DFT results

DFT (PBE) run on Li1 N3 Si2 (No. 9) finished: crystal density = 2.99 g/cm³, energy relative to the most stable decomposition products = 53 meV/atom, E_coh = 5.50 eV/atom
r²SCAN+U run on tripotassium hexafluorocobaltate (No. 10) finished: magnetic moment = 0.0 μB/atom
DFT (PBE) run on SrSeO3 (Pnma) finished: formation enthalpy = -1.9 eV/atom [expt.: SrSeO3 (phase not stated): formation enthalpy = -250.4 kcal/mol (298 K)]
r2SCAN meta-GGA run on Al1 Gd1 Ge1 H1 (No. 156) finished: cell volume per atom = 17 Å³ per atom
r²SCAN+rVV10 run on MnGeTe2 (P4/nmm) finished: crystal density = 5.61 g/cm³, energy relative to the most stable decomposition products = 45 meV/atom, E_coh = 3.41 eV/atom
DFT (PBE) run on Cs3MoF6 (P21/c) finished: formation enthalpy = -2.6 eV/atom
HSE06 hybrid DFT run on B1 Li6 N3 (No. 166) finished: cell volume per atom = 9 Å³ per atom
a learned potential, which relaxed it where DFT didn't run on H3 Li1 Ni2 (No. 12) finished: MLFF-relaxed volume = 6.49 Å³ per atom, formation energy ΔE_f predicted by a machine-learned interatomic potential (MLIP) for its own relaxed structure = -0.171 eV/atom, ML-predicted energy above hull at the ML-relaxed geometry = 28 meV/atom
G0W0 from r²SCAN (with r²SCAN's spin-orbit coupling added) run on At1 F6 Tl1 (No. 148) finished: calculated G0W0+SOC direct band gap = 5.81 eV, calculated E_g,dir − E_g (G0W0+SOC) = 0.27 eV
r²SCAN+rVV10 run on cesium strontium chloride (No. 167) finished: cell volume per atom = 35 Å³ per atom
r²SCAN+rVV10 run on Br3 F6 Nb1 (No. 5) finished: magnetic moment = 0.0 μB/atom
r2SCAN meta-GGA run on Cs1 Na1 S1 (No. 194) finished: formation enthalpy = -1.2 eV/atom
r2SCAN meta-GGA run on titanium(IV) oxide (No. 227) finished: crystal density = 3.63 g/cm³, E_coh = 6.58 eV/atom [expt.: TiO2 (phase not stated): density = 4.24 g/cm³ (ceramic, true density), cohesive energy = 6.59 eV per atom (atomization enthalpy at 298 K, from measured heats, thermochemical cycle)]
r2SCAN meta-GGA run on Gd1 Pb1 Rh1 (No. 189) finished: cell volume per atom = 22 Å³ per atom
r²SCAN+U run on In4 Mn2 O9 (No. 8) finished: cell volume per atom = 12 Å³ per atom
r²SCAN+rVV10 run on Ca1 Se4 Y2 (No. 65) finished: cell volume per atom = 27 Å³ per atom
r²SCAN+rVV10 run on Ag1 F6 Ra1 (No. 2) finished: F2 release energy = 1.37 eV per molecule, first-step weight loss due to F2 release = 4.2 %
HSE06 hybrid DFT run on Ag3 Cs3 P2 (No. 166) finished: calculated E_g^dir = 2.11 eV, crystal density = 5.00 g/cm³, energy relative to the most stable decomposition products = -70 meV/atom
optB86b-vdW run on Hf1 Ta3 Te6 (No. 8) finished: formation enthalpy = -0.4 eV/atom
optB86b-vdW run on ordered Sn0.5Ge0.5S (No. 26) finished: crystal density = 4.77 g/cm³, energy relative to the most stable decomposition products = 12 meV/atom
r2SCAN meta-GGA run on Ca2 Pb1 Sn1 Te4 (No. 123) finished: crystal density = 5.73 g/cm³, energy relative to the most stable decomposition products = 9 meV/atom, E_coh = 3.56 eV/atom
HSE06 hybrid DFT run on Ge2 O6 Zr1 (No. 12) finished: magnetic moment = 0.0 μB/atom
r²SCAN+U run on Li2FeSiO4 (I-42m) finished: cell volume per atom = 10 Å³ per atom [expt.: Li2FeSiO4 (Pmn21): volume = 10.44 Å³/atom (diffraction)]
r2SCAN meta-GGA run on C3 Cr2 Gd2 (No. 12) finished: crystal density = 7.82 g/cm³, energy relative to the most stable decomposition products = 9 meV/atom, E_coh = 5.69 eV/atom, D(E_F) = 0.51 per eV per atom
r²SCAN+rVV10 run on Ge1 K1 S4 Y1 (No. 4) finished: calculated E_g^dir = 2.87 eV [expt.: band gap = 3.15 eV]
r2SCAN meta-GGA run on Sr2MgIrO6 (C2/m) finished: largest local moment = 1.12 μB, magnetic polarization J = 0.00 T, energy of the lowest non-ferromagnetic order relative to the ferromagnetic state = -79 meV per magnetic atom
r2SCAN meta-GGA run on MgV2B6 (R-3m) finished: shear modulus G = 242 GPa, modulus of elasticity in tension = 546 GPa
vdW-DF3-opt2 run on Cs1 Na1 O1 (No. 166) finished: formation enthalpy = -1.3 eV/atom
r²SCAN+rVV10 run on Mn1 O4 Pb1 Sr1 (No. 127) finished: crystal density = 7.62 g/cm³, energy relative to the most stable decomposition products = 81 meV/atom, E_coh = 5.06 eV/atom, D(E_F) = 0.01 per eV per atom
r²SCAN+U run on lithium nickel dioxide (No. 33) finished: formation enthalpy = -1.3 eV/atom [expt.: LiNiO2 (R-3m): formation enthalpy = -593.2 kJ/mol (powder, 298 K, high-temperature oxide melt drop solution calorimetry)]
r²SCAN+rVV10 run on diamminenickel(II) iodide (No. 10) finished: formation enthalpy = -0.5 eV/atom [expt.: Ni(NH3)2I2 (phase not stated): formation enthalpy = -350 kJ/mol, or -0.33 eV/atom (single crystal)]
G0W0 from r²SCAN run on (NH4)2NaCrF6 (Fm-3m), start: r²SCAN finished: fundamental gap from single-shot GW on top of r²SCAN = 6.95 eV, smallest same-spin direct gap from G0W0 on top of r²SCAN = 6.95 eV, CBM spin splitting (G0W0, r²SCAN starting point) = 0.92 eV, energy separation between the spin-up and spin-down valence band maxima in single-shot GW starting from r2SCAN = 3.28 eV